Calculated properties

compound & space group & system & observed & method & remark & result \\
\hline
Ba$_{2}$SnTiO$_{6}$ & No. 38 & +1.5% uniaxial strain along [010] & - & rigid-ion Morse (force field) & doubtful & volume 13.5 Å³/atom \\
Ge$_{2}$SSe & - & freestanding sheet, +4% biaxial strain in its plane & - & HSEsol & - & calculated bandgap 1.83 eV \\
chalcopyrite MgSiP$_{2}$ & No. 122 & +1.6% uniaxial strain along [001] & - & DFT (PBE) & - & hole effective mass (harmonic mean over directions) 0.345 m_e; strain energy per atom 0.630 meV atom⁻¹; uniaxial stress (tension positive) 0.643 GPa \\
MgLa$_{2}$O$_{4}$ & No. 139 & +1.6% biaxial strain in the (001) plane & - & LDA (VWN) & doubtful & hole effective mass (harmonic mean over directions) 2.319 m_e \\
TaNb$_{3}$WC$_{5}$ & No. 160 & - & - & r2SCAN meta-GGA & - & average DOS within approximately ±0.2 eV of the Fermi level 0.348 states/eV per atom \\
SrNiPt & No. 74 & - & - & DFT (PBEsol) & - & volume 17.8 Å³/atom \\
Ga$_{2}$PAs & No. 115 & - & Ga2PAs (alloy, F-43m): band gap = 2.0 eV (300 K) & PBE0@PBE & - & calculated bandgap 2.63 eV \\
Hf$_{2}$Sn$_{2}$Se$_{3}$S$_{5}$ & No. 8 & - & - & PBE+D3(BJ) & - & lattice constant a 13.03 Å; b 7.353 Å; cell length c 5.875 Å; mass density 5.858 g/cm3; mean nearest-neighbor separation 2.582 Å; β (conventional cell) 92.47 ° \\